DFT results

Calculations on a 2D form of ordered MoSe$_{1.75}$S$_{0.25}$ (under an in-plane biaxial strain of +2%) with PW91 yield a directional harmonic mean hole mass ⟨1/m$_h$*⟩⁻¹ of 0.604 m_e.
Calculations on ordered ZnSn$_{0.5}$Ge$_{0.5}$O$_3$ in R3, #146 (+3% biaxial (0001) strain at constant perpendicular cell length) with DFT-PBE yield a nearest-neighbor distance averaged over all atoms of 2.008 Å, a min. O–1NN distance of 1.951 Å and a maximum distance from O to its first-shell neighbors of 2.382 Å.
Calculations on SnSTe in F-43m with CHGNet 0.3.0 (machine-learned potential) yield an average volume per atom of 32.1 A^3/atom.
Calculations on ordered Sn$_{0.5}$Si$_{0.5}$O$_2$ in Cmmm, #65 with DFT-r2SCAN yield a calculated direct band gap of 2.996 eV.
Calculations on Pb2TiSnO6 in P4mm with DFT-PBEsol yield a directional harmonic mean hole mass ⟨1/m$_h$*⟩⁻¹ of 0.664 m_e.
When unstrained Al2O3 (α, R-3c) is measured, the band gap is 8.8 eV (direct). With DFT-r2SCAN, we obtain for Al2O3 in R3m (-1.5% uniaxial strain along [11-20]) a calculated direct band gap of 4.856 eV.
Calculations on RhCo$_2$Pt$_3$ in P4/mmm, #123 with DFT-PBE yield a length of lattice vector a of 2.714 Å, a lattice parameter c of 11.38 Å, a theoretical density of 15.97 g/cc, a nearest-neighbor distance averaged over all atoms of 2.659 Å, a min. Pt–1NN distance of 2.642 Å and a maximum distance from Pt to its first-shell neighbors of 2.782 Å.
Calculations on CrGeO$_3$ in R$\bar{3}$, #148 with DFT-r2SCAN yield a calculated electronic band gap of 0.76 eV.
When unstrained NbPd3 (I4/mmm) is measured, the volume is 14.90 Å³/atom (diffraction). With PET-OMat-S (machine-learned potential), we obtain for D022 NbPd3 in I4/mmm (+0.8% biaxial strain in the (100) plane) an average volume per atom of 15.7 A^3/atom.
With DFT-PBEsol, we obtain for SrZrCo4Ge4 in C2/m (+1.5% biaxial strain in the (010) plane) a calculated electronic band gap of 0.00 eV.
With PW91, we obtain for Sn2ZrTiO6 in P4/mmm (remark: doubtful: it includes the strain energy of another functional's geometry) a formation energy per atom of -2.28 eV per atom.
As measured, unstrained Sb2S3 (Pnma) has a band gap of 1.68 eV. Calculations on antimony trisulfide in R$\bar{3}$m, #166 (biaxially strained by +1.5% in the (0001) plane) with PBEsol+D3(BJ) (remark: doubtful: the gap is so narrow that the bands may be crossed or inverted) yield a calculated electronic band gap of 0.07 eV.
When Ge0.25Si0.75 (diamond-type random alloy, Fd-3m) is measured, the highest zone-centre phonon is 502 cm⁻¹ (film, 300 K, Raman scattering). With DFT-PBEsol, we obtain for ordered Ge$_{0.25}$Si$_{0.75}$ in P$\bar{4}$m2, #115 (remark: without LO-TO splitting) a highest optical phonon frequency at Γ of 486 cm⁻¹.
With rigid-ion Morse (force field), we obtain for Sc2GeSiO7 in Cm (at 12 GPa) an average volume per atom of 11.4 A^3/atom.
With PBE+D3(BJ), we obtain for GaNbSe$_4$ in P2/m, #10 (constrained to the GaNbS$_4$ lattice) a nearest-neighbor distance averaged over all atoms of 2.518 Å and an average distance from the Se site to its 3 nearest neighbors of 2.548 Å.
In the lab, AlAs (F-43m) shows a smallest direct gap of 3.02 eV (300 K). Calculations on SC16 aluminum arsenide with DFT-HSE06 yield a calculated direct band gap of 0.918 eV.
Calculations on BaCuP in P6$_3$/mmc, #194 (-0.5% uniaxial deformation along [0001]) with vdW-DF yield an average volume per atom of 25.2 A^3/atom.
In the lab, Si (Fd-3m) shows a smallest direct gap of 3.5 eV (single crystal, approximate). With PBE0@PBE, we obtain for silicon clathrate VIII a calculated direct band gap of 2.650 eV.
Calculations on Al3B5N4P4 in Cm with PET-MAD-S 1.6 (machine-learned potential) yield a formation energy per atom of -0.43 eV per atom.
Experiment gives Cu2O (Pn-3m) a volume of 12.97 Å³/atom (diffraction). With PBE+D3, we obtain for cuprous oxide in R$\bar{3}$m, #166 an average volume per atom of 20.0 A^3/atom.
Calculations on ordered SnS$_{1.25}$Se$_{0.75}$ in Cm, #8 (biaxially strained by -2.4% in the (001) plane) with DFT-PBEsol (remark: doubtful: the gap is so narrow that the bands may be inverted) yield a directional harmonic mean hole mass ⟨1/m$_h$*⟩⁻¹ of 0.626 m_e.
With DFT-PBEsol, we obtain for ZrNbO$_4$ in P4/mmm, #123 an average volume per atom of 10.5 A^3/atom.
With RPBE, we obtain for NiCu in Fdd2, #43 a highest spin moment of any atom of 0.341 μB and an energy relative to the ordered P$\bar{6}$m2 structure of 14.47 meV atom⁻¹.
Calculations on VMoSTe3 in P3m1 with rVV10 yield a net magnetic moment μ of 0.15 μB/atom.